Formula; Space group; System; expt.; Functional; Remark; Result
fcc elemental silver; -; -; density = 10.5 g/cm³ (cubic close-packed), cohesive energy = 68.4 kcal/mol (298 K); r²SCAN+rVV10; -; "volumetric mass density 10.58 g/cc; formation energy with respect to competing phases 2 meV atom⁻¹; E_coh 3.17 eV per atom; density of states at the Fermi level 0.25 per eV per atom"
PtRh2; Pnma; (012) surface; -; r2SCAN; -; E_surf 2.25 J/m²
Cd2CuGaTe4; I-4; (103) surface; -; r2SCAN; -; E_surf 0.40 J/m²
Mn16FeCr7O32; P-1; -; -; HSE06; -; atomic volume 10.9 Å3/atom
alpha-SnO; P4/nmm; -; density = 6.446 g/cm³ (tetragonal, 273 K), cohesive energy = 4.3 eV per atom (heat of atomization of crystalline solid); r²SCAN+rVV10; -; "volumetric mass density 6.52 g/cc; formation energy with respect to competing phases 39 meV atom⁻¹; E_coh 4.58 eV per atom"
NbOBr3; P-421m; -; -; r²SCAN+rVV10; -; atomic volume 26.0 Å3/atom
La12Ni6Pb; Im-3; -; -; r²SCAN+rVV10; -; "elongation of the Wulff shape 1; flatness of the Wulff polyhedron 1; average surface energy of the equilibrium crystal shape 1.02 J/m²; formation energy ΔEf for a 5 nm crystallite -0.081 eV per atom; degree of sphericity of the equilibrium crystal habit 0.98; proportion of the equilibrium crystal habit covered by {100} faces 14.4 %"
Ge2Hf2Zr; P4/mbm; (211) surface; -; r2SCAN; -; work function 3.81 eV
inverse Heusler CoFe2Ga; -; -; CoFe2Ga (Fm-3m): volume = 11.99 Å³/atom (diffraction); r2SCAN; -; atomic volume 11.8 Å3/atom
SbScZr2; I-4; -; -; r2SCAN; -; "shear elastic modulus 47 GPa; modulus of elasticity in tension 121 GPa"
AsSTh; P4/nmm; -; -; r2SCAN; -; bulk elastic modulus 104 GPa
InPt2Se3; P-3m1; -; -; r²SCAN+rVV10; -; total magnetic moment per atom 0.00 Bohr magnetons per atom
LiPt3; Pm-3m; -; -; r2SCAN; -; bulk elastic modulus 204 GPa
B15SbSe16; Cm; -; -; r²SCAN+D4; -; atomic volume 17.2 Å3/atom
YRh3C; Pm-3m; -; -; r2SCAN; -; atomic volume 14.3 Å3/atom
Al8La7O24Y; Pm-3m; (100) surface; -; r2SCAN; may be polar; E_surf 2.35 J/m²
BiO11Sr2V3; P-1; -; -; r²SCAN+U; -; "shear elastic modulus 30 GPa; modulus of elasticity in tension 79 GPa"
N2Ti5; C2/c; (112) surface; -; r²SCAN+rVV10; -; work function 4.16 eV
CdP4Si2Zn; I-4; -; -; r²SCANh; -; calculated E_gap 2.18 eV
Ga2MgN4Si; Pmn21; (230) surface; -; PBEsol; -; E_surf 1.82 J/m²
Ni3Ir2; I4/mmm; -; -; r2SCAN; -; "root mean square Fermi velocity 3.79 10⁵ m/s; intraband plasma frequency for a-axis polarisation 6.42 eV; ωp (E ∥ b) 6.42 eV; unscreened plasma frequency along c 5.29 eV"
barium manganese arsenide; I4/mmm; -; -; r2SCAN; -; atomic volume 23.4 Å3/atom
Ag15Mg; P4/mmm; spin-restricted; -; r2SCAN; -; atomic volume 17.3 Å3/atom
NaMo6Se8; P1; -; -; r²SCANh; -; "maximum local magnetic moment 0.28 Bohr magnetons; μ_0M_s 0.00 T"
CuSn15Te16; R3m; (24-61) surface; -; r²SCAN+rVV10; -; E_surf 0.40 J/m²
LiScTe2; P-3m1; -; -; r²SCAN+rVV10; -; "volumetric mass density 4.99 g/cc; formation energy with respect to competing phases -52 meV atom⁻¹; E_coh 4.11 eV per atom"
CoIrLa2O6; P21/c; -; -; HSE06; the magnetic order is undecided; "maximum local magnetic moment 2.62 Bohr magnetons; μ_0M_s 0.37 T; energy advantage of parallel spin alignment over the best alternative arrangement 1 meV per magnetic atom"
CsLi2P; Pmmn; -; -; r2SCAN; -; "volumetric mass density 2.92 g/cc; formation energy with respect to competing phases -13 meV atom⁻¹"
Ca6MnN5; P63/mcm; -; -; r2SCAN; -; "volumetric mass density 2.98 g/cc; formation energy with respect to competing phases -19 meV atom⁻¹; E_coh 4.33 eV per atom"
Ag16PdSe8Sn7Te16; Pm; -; -; r²SCAN+rVV10; -; formation enthalpy -0.13 eV per atom
rock-salt ytterbium monoxide; -; -; -; r2SCAN; -; total magnetic moment per atom 0.00 Bohr magnetons per atom
GeO6Si2; C2/c; -; -; G0W0 with the Bethe-Salpeter equation (from r²SCAN); -; "energy of the lowest-lying direct excitonic state at the G₀W₀+BSE level 7.47 eV; calculated exciton binding energy included in the optical gap 1.26 eV"